Crystal & Symmetry & Case & Theory & Remark & Result & experimental value \\
\hline
Be1 Ga1 Ta3 & Cmmm, no. 65 & - & PBEsol & - & volume 15 Å³ per atom & - \\
Ni6TlAlN2 & P4/mmm & - & PET-OMat-S (machine-learned potential) & - & formation energy -0.1 eV per atom & - \\
SnPb3Ge4 & Amm2 & - & PBE & - & volume 33 Å³ per atom & - \\
O4 Ti1 V1 & I-4m2, no. 119 & (100) face, film thickness 5.7 Å & PBE & - & mean distance to the nearest neighbour 1.849 Å; distance between the film's outermost nuclei 4.585 Å; shortest distance between two atoms 1.750 Å & - \\
LaMn2Ir2As12 & C2/m & - & PBEsol & - & magnetic moment 0.1 μB per atom & - \\
AuAl & P21/m & (100) surface, 19.1 Å film & r2SCAN & - & work function 4.3 eV & - \\
palladium monosilicide (PdSi) & - & slab cut parallel to the (100) plane, thickness t ≈ 11 Å & r2SCAN & - & calculated band gap 0.0 eV & - \\
W2MoS6 & - & neutral S vacancy (next to 2 Mo and 1 W) in a sheet, 27-atom cell & r2SCAN & - & electron affinity 4.8 eV & - \\
15R-zinc sulfide & - & (11-20) face, film thickness 3.8 Å & PBE & - & electron affinity 3.2 eV & ZnS (zincblende, F-43m): electron affinity = 3.9 eV \\
SnSiO4 & P21 & - & PBEsol & - & mean electronic relative permittivity 3.141; long-wavelength refractive index (mean over directions) 1.772 & - \\
trigonal tellurium & - & (0001) face, film thickness 13.9 Å & MACE-MPA-0 (machine-learned potential) & doubtful & surface energy 0.3 J/m² & - \\
LaLuY2O6 & Pm & - & PBEsol & - & energy of mixing from LaYO3 and LuYO3 in the P2/m structure 2.232 meV/atom & - \\
Al2 As3 K4 Na2 P1 & Cm, no. 8 & - & PBE & - & mean distance from As to its 2 nearest neighbours 2.561 Å; mean distance from P to its 2 nearest neighbours 2.445 Å & - \\
L21 MnCo2Si & - & Pt_Co center, 1-in-16 replacement & PBEsol & - & density of states within about 0.4 eV of the Fermi level 0.390 states/eV per atom; spin polarisation near the Fermi level 46.23 %; net spin moment of the cell 41 μB; largest spin moment on one atom 3.044 μB & - \\
O4 S1 Te1 Zn6 & Cm, no. 8 & - & PBE & - & mean distance from S to its 4 nearest neighbours 2.387 Å; mean distance from Te to its 4 nearest neighbours 2.642 Å & - \\
Mg2 Sb2 Yb1 & P-3m1, no. 164 & (0001) face, film thickness 14.8 Å & PBEsol & 4f levels left out & electron affinity 2.8 eV & - \\
O8 Ru1 Ti2 Zr1 & Immm, no. 71 & - & rVV10 & - & magnetic moment 0.2 μB per atom & - \\
α-SnSe & Pnma & sheet, 4 layers & HSE06@PBE & - & ionization energy 4.6 eV & SnSe (orthorhombic (GeS-type, Pnma)): ionisation energy = 4.92 eV ((100) face, XPS secondary cut-off) \\
Ge1 O7 Sc2 Si1 & Cm, no. 8 & - & PBE & - & volume 12 Å³ per atom & - \\
Hf3 O8 Zr1 & P2/m, no. 10 & v_O^× center (site 2 of 4), 24-atom simulation cell, with respect to the elemental phases & PBEsol & doubtful: it includes the strain energy of another functional's geometry & formation energy 7.0 eV & - \\
silver (Ag) & R-3m, no. 166 & Au_Ag center (site 1 of 2), doped with 16.7% gold & LDA & - & density of states within about 0.4 eV of the Fermi level 0.277 states/eV per atom & - \\
HfTiS4 & Cmmm & V substituting for Hf, 1 in 4 & WC & doubtful: the moment doesn't fit the electron count, so bands are partly filled on this k-mesh & calculated gap between filled and empty levels 0.000 eV & - \\
Ge1 Hf1 O8 Si1 Sn1 & I-4m2, no. 119 & v_O^× center (3-fold site), 24 atoms per supercell & mBJ & - & calculated widest gap near the Fermi level 2.088 eV; calculated gap between filled and empty levels 2.088 eV & - \\
calcite (calcium carbonate) & - & v_O^× center, 40-atom simulation cell, with respect to the elemental phases & WC & doubtful: it includes the strain energy of another functional's geometry & formation energy 4.8 eV & - \\
TiMo2NbS8 & P3m1 & Fe substituting for Mo (site 2 of 2), 1 in 6 & LDA & doubtful: it includes the strain energy of another functional's geometry & substitution energy 2.9 eV & - \\
vacancy-ordered double perovskite Cs2SnBr6 & Fm-3m & (111) surface, 12.5 Å film & RPBE & - & calculated smallest direct gap 1.656 eV & - \\
Mo1 S2 Se2 Sn1 & P3m1, no. 156 & - & LDA & - & density of states within about 0.4 eV of the Fermi level 0.222 states/eV per atom & - \\
dicalcium germanide (Ca2Ge) & Pnma, no. 62 & (010) face, film thickness 9.6 Å & LDA & doubtful: it includes the strain energy of another functional's geometry & surface energy 0.9 J/m² & - \\
silica (SiO2) & P6322, no. 182 & Li_i^× center, 36 atoms per supercell & PBE & doubtful & net spin moment of the cell 0.333 μB; largest spin moment on one atom 0.020 μB & - \\
Si2 Ti1 Zr1 & P21/m, no. 11 & Ta_Zr center, doped with 12.5% tantalum & PBEsol & - & density of states within about 0.4 eV of the Fermi level 0.359 states/eV per atom & - \\
Co1 Si1 V1 & - & slab cut parallel to the (110) plane, film thickness ~12 Å, plane indexed on the ordered lattice, Ga replacing the outermost Si atoms & PBE & - & density of states within about 0.2 eV of the Fermi level 0.563 states/eV per atom; spin polarisation near the Fermi level 24.54 %; largest spin moment on one atom 1.230 μB & - \\
C2 Nb1 Si1 & P63mc, no. 186 & H_i^× center, 32-atom simulation cell, with respect to the elemental phases & PET-OMat-S (machine-learned potential) & - & formation energy -0.2 eV & - \\